crystal, space group, system, method, remark, result, expt.
silicon diselenide, "Ibam, #72", at a pressure of 6 GPa, r2SCAN+rVV10, -, average volume per atom 22.5 Å³ per atom, SiSe2 (Ibam) at ambient pressure: volume = 28.28 Å³/atom (diffraction)
Al4N3P, "P-43m, #215", -, PBEsol, -, calculated band gap E_g 0.00 eV, -
Nb3MoC2N2, "Pmm2, #25", -, PET-OMat-S (machine-learned potential), -, heat of formation -0.59 eV/atom, -
Ba2ZnO3, "Pnma, #62", at the lattice parameters of Sr2ZnO3, PBEsol, -, calculated min. direct gap 2.885 eV, -
RbKO2, "C2/c, #15", +1.5% strain applied along the [001] axis, HSE06, without LO-TO splitting, maximum zone-center phonon frequency (no LO-TO splitting) 887 1/cm, -
CsAsH2, "Cm, #8", -, r2SCAN, doubtful, hole conductivity effective mass (directional harmonic mean) 0.691 mₑ, -
KLi2As, "Pmmn, #59", -, HSE06, -, average volume per atom 23.2 Å³ per atom, -
LiAg2SbS4, I-4, +0.5% uniaxial strain along [110], HSE06, without LO-TO splitting, maximum zone-center phonon frequency (no LO-TO splitting) 366 1/cm, -
Hf3NbCN3, "Pmm2, #25", -, HSE06, "doubtful: the k-mesh, or the interpolation on it, may be too coarse", DOS near E_F (about ±0.2 eV) 0.237 states/eV per atom, -
MgHgSn2As4, I-4, -, LDA, -, heat of formation -0.14 eV/atom, -
Cs2CaH2F2, "I4/mmm, #139", at a pressure of 2 GPa, PBEsol, -, lowest zone-centre optic mode frequency (negative when imaginary) 54.79 1/cm; ε_∞ (isotropic average) 3.007; orientationally averaged refractive index in the long-wavelength limit 1.734; linear birefringence (e-ray index minus o-ray index) -0.016, -
CdY2Ag, "P4/mmm, #123", -2.4% biaxial strain parallel to (001), mBEEF, -, average volume per atom 24.7 Å³ per atom, -
YMn2Cu, "R3m, #160", at the lattice parameters of YMn2Zn, AM05, "doubtful: a missing or small moment may come from starting with too little spin, or none", magnetization M 0.00 μB per atom, -
BaPdP, "P-6m2, #187", -, PET-OMat-S (machine-learned potential), -, heat of formation -0.93 eV/atom, -
tetragonal LaC2, I4/mmm, -, r2SCAN, -, DOS near E_F (about ±0.2 eV) 0.325 states/eV per atom; mean Fermi speed 7.490 10⁵ m/s, -
Ba4AsBiO, "I4mm, #107", -, HISS, -, Debye temperature derived from elastic moduli 192.8 K, -